Simulation summary

1. trigonal Ti3Ga2N2 (P-3m1, #164): r2SCAN shear modulus 93 GPa, elastic modulus 234 GPa
2. trigonal Ag2HfO3(11-22) slab (P31m, #157): r2SCAN surface energy 0.87 J/m2
3. orthorhombic RbInO2 (Pbca, #61): r2SCAN shear modulus 18 GPa, elastic modulus 48 GPa
4. Ba3Ge4Te (R3c): r2SCAN+rVV10 ΔE_f -0.93 eV per atom
5. orthorhombic RbSi5P3 (Pmmn, #59): r2SCAN+rVV10, with faces that a learned potential relaxed and DFT didn't energy of formation of a 5 nm nanocrystal based on surface slabs optimised with an ML potential instead of DFT -0.141 eV per atom
6. orthorhombic DyAlO3, element: O: SCAN (remark: 4f moments left out) binding energy E_b of the least strongly bound oxygen atom 7.19 eV, V(pristine) − V(with one vacancy) for the most weakly bound O atom 1.2 Å3, change in total magnetic moment of the cell on removing one O atom 0.00 μB
7. triclinic Ga3AlTa2Sb2O16 (P1, #1): r2SCAN ΔE_f -2.35 eV per atom
8. orthorhombic Rb5Li4CuMg2Zn3TeS9 (Imm2, #44): r2SCAN+rVV10 ρ 3.49 g cm⁻³, decomposition energy ΔE_d (compound minus competing phases) 23 meV atom⁻¹, cohesive energy E_c 3.46 eV per atom
9. monoclinic CuCrO4 (P21/c, #14): r2SCAN+rVV10 bulk modulus 66 GPa
10. ThZnAsN (R-3m): r2SCAN+rVV10 shear modulus 53 GPa, elastic modulus 138 GPa
11. hexagonal ordered AlSb0.25As0.75 (P63mc, #186): HSE06 calculated smallest direct band-gap energy E_g,dir 1.74 eV
12. triclinic Ti15Sn4WO40 (P1, #1): r2SCANh calculated band-gap energy 1.09 eV
13. monoclinic Hf3BN(10-2) slab (P21/m, #11): r2SCAN WF 3.60 eV
14. rhombohedral LaAl(BO3)2 (R-3, #148): r2SCAN V/N 10.5 Å^3/atom
15. rhombohedral Lu2Mg2Rh3Te8 (R-3m, #166): rev-vdW-DF2 net magnetic moment μ 0.00 Bohr magnetons per atom
16. trigonal ZnSe (P-3m1, #164): r2SCAN+rVV10 ρ 3.59 g cm⁻³, decomposition energy ΔE_d (compound minus competing phases) 231 meV atom⁻¹, cohesive energy E_c 2.79 eV per atom; vs experiment: ZnSe (F-43m): density 5.26 g/cm³ (300 K), cohesive energy 119.2 kcal/mol (atomization energy per formula unit)
17. BaCu2Se2 (I4/mmm): HSE06 calculated smallest direct band-gap energy E_g,dir 1.22 eV, calculated band gap including spin-orbit coupling 1.16 eV; vs experiment: BaCu2Se2 (Pnma): band gap 1.63 eV (diffuse reflectance); BaCu2Se2 (Pnma): optical gap 1.8 eV (roughly, at room temperature, by optical transmission and diffuse reflectance, on a polycrystal)
18. HfTa (P4/nmm): r2SCAN ΔE_f 0.10 eV per atom
19. monoclinic TeSe5 (C2, #5), interstitial H atom (H_{i}): r2SCAN+rVV10, against HSE06's band edges deepest defect level measured from the nearest band edge 0.66 eV, depth of the donor charge transition level from the CBM 0.66 eV, acceptor ionization energy 0.72 eV, formation energy of H_i⁺ at the VBM 0.90 eV
20. orthorhombic CoSbS (Pca21, #29): r2SCAN+rVV10 shear modulus 96 GPa, elastic modulus 229 GPa
21. orthorhombic Ca3Cd2O5 (Immm, #71): r2SCAN+rVV10 ρ 5.31 g cm⁻³, decomposition energy ΔE_d (compound minus competing phases) 2 meV atom⁻¹, cohesive energy E_c 4.86 eV per atom
22. orthorhombic Ta2NbCo3Si3 (Imm2, #44): r2SCAN bulk modulus 215 GPa
23. orthorhombic Sr3LaAl8 (Pmma, #51), interstitial N atom (N_{i}): BEEF-vdW N-induced change in net cell magnetic moment (one atom added) 0.00 μB
24. CaSiN2 (I-42d): an estimate of Ce³⁺'s light (PBEsol ΔSCF and a learned potential's force constants, scaled to measurement) predicted energy of the 5d–4f luminescence of Ce³⁺ 2.38 eV